{"compound": "SrAl2ZrO6", "space_group": "P4/mmm", "system": "at 2 GPa", "method": "PET-MAD-S 1.6+D3(BJ) (machine-learned potential)", "volume [Å³ per atom]": 9.9}
{"compound": "Bi2 Ga2 Ge1 Te7", "space_group": "No. 156", "method": "r2SCAN+rVV10", "remark": "doubtful: the average over energy may be far from the value at the Fermi level itself, and can even change the other way", "density of states within about 0.4 eV of the Fermi level [states/eV per atom]": 0.259}
{"compound": "Ba1 O2 Pb1", "space_group": "No. 28", "system": "uniaxially strained by +3% along [100]", "method": "rev-vdW-DF2", "lattice constant a [Å]": 5.399, "lattice constant b [Å]": 5.550, "lattice constant c [Å]": 5.408, "density [g/cm³]": 7.718, "mean distance to the nearest neighbour [Å]": 2.363, "shortest distance from O to its first shell of neighbours [Å]": 2.244}
{"compound": "Bi3 Eu1", "space_group": "No. 123", "system": "-0.75% (001) biaxial strain", "method": "AM05+U", "density of states within about 0.4 eV of the Fermi level [states/eV per atom]": 0.524, "largest spin moment on one atom [μB]": 6.766}
{"compound": "S8 Sn1 Ti2 W1", "space_group": "No. 12", "system": "uniaxial strain ∥ [001]: +2%, transverse dimensions constant", "method": "GFN1-xTB (tight binding)", "computed band gap [eV]": 0.00}
{"compound": "ordered BaZr0.5Ti0.5O3", "space_group": "No. 123", "system": "pressure: 6 GPa", "method": "rev-vdW-DF2", "remark": "doubtful", "hole mass (harmonic mean over directions) [m_e]": 1.159}
{"compound": "Pb1 S2 Sn1", "space_group": "No. 166", "method": "SevenNet-l3i5 (machine-learned potential)", "formation energy [eV per atom]": -0.47}
{"compound": "inverse Heusler Mn2CoAl", "method": "r2SCAN+rVV10", "magnetic moment [μB per atom]": 2.01, "expt.": "saturation moment per atom 0.5 μB (polycrystal, 5 K, SQUID magnetometry)"}
{"compound": "hexagonal NiSe", "space_group": "P63/mmc", "system": "-2% biaxial strain in the (0001) plane", "method": "PBE+rVV10L", "density of states within about 0.2 eV of the Fermi level [states/eV per atom]": 0.604}
{"compound": "Co1 Mo2 Ni1 Si2", "space_group": "No. 166", "method": "DFT-PBEsol", "volume [Å³ per atom]": 14.2}
{"compound": "Hg3 Sb2", "space_group": "No. 224", "method": "DFT (LDA)", "volume [Å³ per atom]": 30.1}
{"compound": "L10 PdMn", "space_group": "No. 123", "method": "DFT-PBE", "remark": "not the ground state", "magnetic moment [μB per atom]": 2.23}
{"compound": "HfSn2SiO8", "space_group": "Cmmm", "method": "DFT-PBEsol", "volume [Å³ per atom]": 11.1}
{"compound": "As2 Cd1 Ga2", "space_group": "No. 65", "system": "pressure: 2 GPa", "method": "PBE+D3(BJ)", "remark": "doubtful", "density of states within about 0.2 eV of the Fermi level [states/eV per atom]": 0.395}
{"compound": "H3 In1 Zn1", "space_group": "No. 221", "method": "DFT-PBEsol", "remark": "doubtful: the cell is unstable against strain in DFT", "elastic constant C11 [GPa]": 35.63, "elastic constant C12 [GPa]": 68.73, "elastic constant C44 [GPa]": 30.54}
{"compound": "Cs2SnI6 double perovskite", "system": "uniaxially strained by +1% along [001]", "method": "PBE+D3(BJ)", "computed band gap [eV]": 0.00}
{"compound": "Hf1 N5 Nb1 Ti2 Zr1", "space_group": "No. 44", "system": "uniaxially strained by +1% along [010]", "method": "PET-OMAD-S (machine-learned potential)", "energy relative to the unstrained cell [meV/atom]": 1.741, "uniaxial stress, positive in tension [GPa]": 5.125}
{"compound": "ordered Si2.5Ge0.5N4", "space_group": "No. 9", "system": "shear strain of +6.75% between the [001] and [010] directions", "method": "HSE06@PBE", "computed band gap [eV]": 5.54}
{"compound": "Ba1 O6 Pb1 Zr2", "space_group": "No. 25", "system": "+3% biaxial (100) strain at constant perpendicular cell length", "method": "DFT-HSE06", "computed smallest direct gap [eV]": 4.818}
{"compound": "Zn2SeTe", "space_group": "R-3m", "method": "AM05", "density of states within about 0.2 eV of the Fermi level [states/eV per atom]": 0.303, "mean Fermi velocity [10⁵ m/s]": 6.498}
{"compound": "ordered Ge0.625Si0.375", "space_group": "No. 156", "system": "+1% (0001) biaxial strain", "method": "DFT-PBE", "energy relative to the unstrained cell [meV/atom]": 2.331, "mean in-plane stress, positive in tension [GPa]": 1.675}
{"compound": "Y2AgGa", "space_group": "P4/mmm", "method": "DFT-PBE", "remark": "without LO-TO splitting", "highest zone-center phonon [cm⁻¹]": 146}
{"compound": "Ba2 Cu3 O8 Y1", "space_group": "No. 123", "system": "pressure: 2 GPa", "method": "MACE-MPA-0 (machine-learned potential)", "volume [Å³ per atom]": 12.7}
{"compound": "In1 Te1", "system": "nanosheet", "method": "DFT-PBEsol", "computed smallest direct gap [eV]": 1.659}